| Formula | Space group | Case | Functional | Remark | Volume [Å³ per atom] | lab value |
|---|---|---|---|---|---|---|
| ordered Sn$_{0.875}$Ge$_{0.125}$O | Cm | - | rev-vdW-DF2 | - | 17.6 | - |
| Pb$_{3}$Zr$_{2}$TiO$_{9}$ | Pm | - | LDA+U | - | 13.5 | - |
| cubic perovskite CdTiO$_{3}$ | - | - | SevenNet-l3i5 (machine-learned potential) | - | 11.7 | volume = 10.55 Å³/atom (diffraction) |
| ordered Ta$_{0.125}$Nb$_{0.875}$N | Fmm2 | - | PET-MAD-S 1.6 (machine-learned potential) | - | 10.9 | - |
| Pb$_{2}$SbVO$_{6}$ | Amm2 | +2% uniaxial deformation along [010] | DFT-PBEsol | - | 13.0 | - |
| MnP-type IrSi | Pnma | - | PET-OMat-S (machine-learned potential) | - | 14.5 | volume = 13.99 Å³/atom (diffraction) |
| TiMo3 | Cmmm | - | DFT-PBE | - | 15.9 | - |
| Rh | - | - | DFT (LDA) | - | 13.3 | volume = 13.75 Å³/atom (diffraction) |
| CuInSe$_{2}$ | Pmn2$_{1}$ | - | SevenNet-l3i5 (machine-learned potential) | - | 25.6 | CuInSe2 (I-42d): volume = 24.30 Å³/atom (293 K, diffraction) |
| PdSe$_{2}$ | P6$_{3}$/mmc | at p = 3 GPa | DFT-PBEsol | - | 18.7 | PdSe2 (Pbca) at ambient pressure: volume = 21.20 Å³/atom (diffraction) |
| NbOS | Cmmm | - | DFT (LDA) | - | 14.9 | - |
| InYAl2N4 | Cm | - | DFT-PBEsol | - | 13.4 | - |
| Hf$_{2}$Ga$_{6}$C | Fm$\bar{3}$m | - | PET-OMat-S (machine-learned potential) | - | 16.6 | - |
| Cu$_{2}$SnS$_{3}$ | Cm | -2% uniaxial deformation along [100] | DFT-r2SCAN | - | 20.0 | unstrained Cu2SnS3 (Cc): volume = 20.11 Å³/atom (diffraction) |
| hexagonal BaZrSe$_{3}$ | - | at p = 1 GPa | MACE-MPA-0 (machine-learned potential) | - | 28.7 | - |
| Na3HfF8 | Cmcm | -3% biaxial strain in the (010) plane | PET-OMAD-S (machine-learned potential) | - | 14.8 | - |
| Sc2AlBi3 | P-6m2 | - | vdW-DF-cx | - | 27.2 | - |
| FeSe | P6$_{3}$mc | - | rev-vdW-DF2 | - | 16.2 | FeSe (P4/nmm): volume = 19.68 Å³/atom (293 K, diffraction) |
| Mg$_{3}$GeO$_{4}$ | Cm | - | r²SCAN+rVV10 | - | 10.6 | - |
| TaMoCo$_{6}$ | P4/mmm | at p = 10 GPa | DFT-PBEsol | - | 11.0 | - |
| ordered Mg$_{0.4}$Zn$_{0.6}$O | I$\bar{4}$m2 | at p = 6 GPa | DFT-PBE | - | 11.8 | - |
| ordered Si$_{0.5}$Ge$_{0.5}$O$_{2}$ | Cmmm | -0.75% equibiaxial strain in (001) | rigid-ion Morse (force field) | - | 8.8 | - |
| Ge$_{2}$CO$_{2}$ | I$\bar{4}$m2 | - | DFT (LDA) | - | 11.4 | - |
| MoP | P6$_{3}$/mmc | +3% equibiaxial strain in (0001) | rev-vdW-DF2 | - | 15.0 | unstrained MoP (P-6m2): volume = 14.35 Å³/atom (diffraction) |
| Cr3Si-type Mo$_{3}$Os | - | +2.4% equibiaxial strain in (001) | optB86b-vdW | - | 15.8 | unstrained Mo3Os (Pm-3n): volume = 15.34 Å³/atom (diffraction) |
| Sc$_{4}$O$_{3}$S$_{3}$ | P2/m | at p = 8 GPa | DFT-r2SCAN | - | 14.7 | - |
| hafnium zirconium tin oxide HfZrSnO6 | P3m1 | at 5 GPa | DFT-PBE | - | 10.9 | - |
| ZrWN$_{2}$ | P$\bar{6}$m2 | - | MACE-MPA-0 (machine-learned potential) | - | 11.1 | - |
| In$_{2}$AuSn | P3m1 | - | DFT-PBE | - | 25.9 | - |
| FeNi$_{3}$B$_{2}$ | Fmm2 | +2% uniaxial deformation along [010] | PET-OMat-S (machine-learned potential) | not the ground state | 8.9 | - |
| Bi$_{2}$Te$_{2}$Se | R3m | - | GFN1-xTB (tight binding) | - | 28.8 | - |
| La$_{2}$RuAlO$_{6}$ | P4/mmm | - | DFT-PBEsol | - | 11.4 | - |